monoclinic Pb₂CaMoO₆ (C2/m, monoclinic), constrained to the Ba₂CaMoO₆ lattice / DFT (r2SCAN) (remark: without LO-TO splitting) / ω_max(Γ): 737 cm-1
SrAl4O7 (C2/c), +1% biaxial strain in the (001) plane / DFT (PBEsol) / mean atomic volume: 13.3 Å^3/atom; vs experimental value: unstrained SrAl4O7 (C2/c): volume = 13.03 Å³/atom (diffraction)
tetragonal Au₆LiAgZn₄ (I4/mmm, tetragonal) / LAK / density of states within about 0.4 eV of the Fermi energy: 0.239 states/eV per atom
hexagonal WPt₅ (P-62m, hexagonal), uniaxial strain ε = +3% along [1-100] / DFT (LDA) / computed energy gap: 0.00 eV
tetragonal Y₂AgSn (P4/mmm, tetragonal) / DFT (r2SCAN) / formation energy from the elements: -0.57 eV per atom
zincblende mercury sulfide, uniaxial strain ε = +0.5% along [001] / BLYP / total energy per atom referenced to zero strain: 0.031 meV/atom / uniaxial stress (tension positive): 0.104 GPa
Rh2CuAl3 (Cmmm) / hybrid DFT (HSE06) / computed energy gap: 0.00 eV
ErAlO3 (R-3c) / r2SCANh / net spin moment: 0.60 μB/atom
PtSe (P42/mmc) / HLE17 / density of states within about 0.4 eV of the Fermi energy: 0.383 states/eV per atom
rhombohedral Cd₃SnS₃Se (R3m, rhombohedral) / PET-OMAD-S (machine-learned potential) / formation energy from the elements: -0.50 eV per atom
hexagonal hafnium diboride, uniaxial strain ε = -1% along [1-100] / DFT (PBEsol) / lowest q = 0 optical phonon frequency ν_opt (minus sign if imaginary): 448.0 cm-1
tetragonal WP (tungsten phosphide) (I4₁md, tetragonal) / DFT (PBEsol) / mean atomic volume: 14.3 Å^3/atom; vs experimental value: WP (Pnma): volume = 14.39 Å³/atom (diffraction)
hexagonal SiPdGe (P-62m, hexagonal) / DFT (r2SCAN) / formation energy from the elements: 0.10 eV per atom
trigonal NaGeSb (P3m1, trigonal) / PET-MAD-S 1.6+D3(BJ) (machine-learned potential) / bulk modulus K: 32 GPa
hexagonal GST-147 (P-3m1, trigonal), uniaxial strain ε = +1.5% along [11-20] / rVV10 / mean atomic volume: 33.3 Å^3/atom
rhombohedral Pb₄CdTe₅ (R-3m, rhombohedral) / GFN1-xTB (tight binding) / lowest q = 0 optical phonon frequency ν_opt (minus sign if imaginary): 44.90 cm-1